First-principles data

DFT-PBEsol run on AlB2-type magnesium diboride in P6/mmm, -0.5% uniaxial strain parallel to [11-20] finished: c lattice constant = 3.507 Å, mass density = 2.691 g/cm³, average nearest-neighbor distance ⟨d_NN⟩ = 2.003 Å, shortest B–neighbor distance in the first coordination shell = 1.763 Å, longest center-to-vertex distance in the B coordination polyhedron = 1.766 Å, mean lateral strain ε_lat = 0.068 % [experimental value: unstrained MgB2 (AlB2 type, P6/mmm): a = 3.084, c = 3.522 Å; unstrained MgB2 (hexagonal, P6/mmm): density = 2.63 g/cm³ (theoretical density)]
DFT-PBE run on trigonal ordered Zn0.5Hg0.5Se in P3m1 finished: lowest zone-centre optic mode frequency (negative when imaginary) = 32.00 cm-1
PET-OMat-S (machine-learned potential) run on fluorite-type strontium dichloride finished: mean phonon thermal conductivity κ_ph at a temperature of 300 K = 1.954 W/(m K), directionally averaged lattice thermal conductivity at 300 K without isotope scattering = 1.964 W/(m K) [experimental value: thermal conductivity = 2.11 W/(m K) (ceramic, 300 K, hot-pressed, impure, corrected for 3 vol% TiO2 opacifier)]
DFT-PBEsol run on tetragonal ordered HgS0.5Te0.5 in P-4m2 finished: G_Hill = 10.84 GPa, isotropic Young's modulus in the Voigt–Reuss–Hill (VRH) scheme = 30.30 GPa, elastic stiffness coefficient c11 = 74.79 GPa, elastic stiffness coefficient c12 = 30.00 GPa, elastic stiffness coefficient c13 = 43.62 GPa, elastic stiffness coefficient c33 = 59.44 GPa
DFT (LDA) run on cubic aluminium antimonide (AlSb) in F-43m finished: volume per atom = 28.4 Å³ per atom [experimental value: volume = 28.86 Å³/atom (diffraction)]
DFT-PBEsol run on tetragonal Ti-Ag compound TiAg in P4/nmm, constrained to the TiCd lattice finished: electronic density of states near the Fermi level (within about 0.2 eV) = 0.826 states/eV per atom
WC run on 2H-elemental silicon, applied [1-100]–[11-20] shear of +0.75% finished: lowest zone-centre optic mode frequency (negative when imaginary) = 91.21 cm-1
PET-OMAD-S (machine-learned potential) run on Sr2Sn in Pnma finished: volume per atom = 36.5 Å³ per atom [experimental value: volume = 37.95 Å³/atom (diffraction)]
BLYP+D3(BJ) run on hexagonal trisodium antimonide finished: volume per atom = 26.1 Å³ per atom [experimental value: volume = 29.48 Å³/atom (diffraction)]
DFT-PBEsol run on tetragonal ordered Sc0.5Al0.5N in P-4m2, -2.4% biaxial (001) strain at constant perpendicular cell length finished: average nearest-neighbor distance ⟨d_NN⟩ = 1.933 Å, shortest Sc–neighbor distance in the first coordination shell = 2.038 Å, longest center-to-vertex distance in the Sc coordination polyhedron = 2.038 Å
DFT-PBE run on fcc hafnium metal finished: volume per atom = 22.6 Å³ per atom [experimental value: Hf (P63/mmc): volume = 22.38 Å³/atom (diffraction)]
PET-OMat-S+D3(BJ) (machine-learned potential) run on YScIn2N4 in P4mm finished: lowest zone-centre optic mode frequency (negative when imaginary) = 102.4 cm-1
Stillinger-Weber (force field) run on sphalerite-type cadmium(II) telluride, +3% uniaxial strain parallel to [001] finished: strain energy per atom = 3.100 meV/atom, tension-positive uniaxial stress = 0.975 GPa
DFT-PBEsol run on BeZnS2 in P-4m2, -3.6% uniaxial strain along [100], other dimensions held finished: harmonic mean of the directional hole effective masses = 0.433 m₀, strain energy per atom = 11.53 meV/atom, tension-positive uniaxial stress = -6.123 GPa
DFT-r2SCAN run on B2 CaCd finished: resistivity ρ at 300 K = 10.8 micro-ohm cm
PET-OMAD-S (machine-learned potential) run on pyrite ferrous disulfide in Pa-3 finished: volume per atom = 12.6 Å³ per atom [experimental value: volume = 13.24 Å³/atom (diffraction)]